Calculated properties

hexagonal diamond elemental silicon
functional: LDA
remark: without LO-TO splitting
top zone-centre optical mode: 516 cm-1
experiment: highest zone-centre phonon 516 cm⁻¹ (4-layer polytype, powder, Raman at room temperature)

ThSbTe in P4/nmm, #129, +2% biaxial strain in the (100) plane
functional: r2SCAN
unit-cell parameter c: 9.359 Å
calculated density: 8.636 g cm⁻³
mean nearest-neighbour (NN) spacing: 3.248 Å
shortest Te–neighbor distance in the first coordination shell: 3.310 Å
distance from Te to its farthest first-shell neighbor: 3.446 Å
lattice strain Δd/d0 of the (100) planes: -2.039 %